First-principles data

- lithium potassium iodide (Li2KI3) in #115, P = 4 GPa: DD-RSH-CAM+SOC computed minimum vertical band gap 6.189 eV
- 4H-zinc sulfide, +1% uniaxial deformation along [11-20]: HSE12 computed minimum vertical band gap 3.754 eV; vs experiment: unstrained ZnS (4H, P63mc): band gap = 3.85 eV
- hafnium(IV) nitride (Hf3N4) in #12: HSEsol computed minimum vertical band gap 1.862 eV; vs experiment: Hf3N4 (I-43d): band gap = 2.05 eV (soft X-ray absorption and emission spectroscopy)
- CsCd4P3 in P4/mmm: DFT-HSE06 computed minimum vertical band gap 1.202 eV
- Ag2BeSiS4 in #82, in the BeAg2GeS4 lattice: DD-r2SCANH computed minimum vertical band gap 3.888 eV
- lanthanum molybdenum nitride (LaMoN3) in #26, -1.6% uniaxial deformation along [010]: DD-RSH-CAM+SOC computed minimum vertical band gap 2.212 eV
- β-cristobalite-type germanium dioxide in #122, +2.4% uniaxial deformation along [001], cell otherwise fixed: DFT-r2SCAN computed minimum vertical band gap 4.593 eV; vs experiment: unstrained GeO2 (rutile, P42/mnm): band gap = 4.68 eV (10 K, optical absorption)
- yttrium orthoaluminate (YAlO3) in #155: DFT-HSE06 computed minimum vertical band gap 5.961 eV
- sulfur dioxide (SO2) in #4, P = 1.5 GPa: HSE06+D3 computed minimum vertical band gap 4.641 eV
- tin niobate (SnNb2O6) in #15, -2.4% uniaxial deformation along [100]: DD-RSH-CAM computed minimum vertical band gap 2.935 eV
- ordered CdS0.25Se0.75 in #6, +1.6% biaxial (001) strain at constant perpendicular cell length: GW (G0W0@HSE06) computed minimum vertical band gap 1.629 eV
- indium gallium phosphide (InGa2P3) in #156, +1.6% biaxial (0001) strain at constant perpendicular cell length: GLLB-SC computed minimum vertical band gap 1.611 eV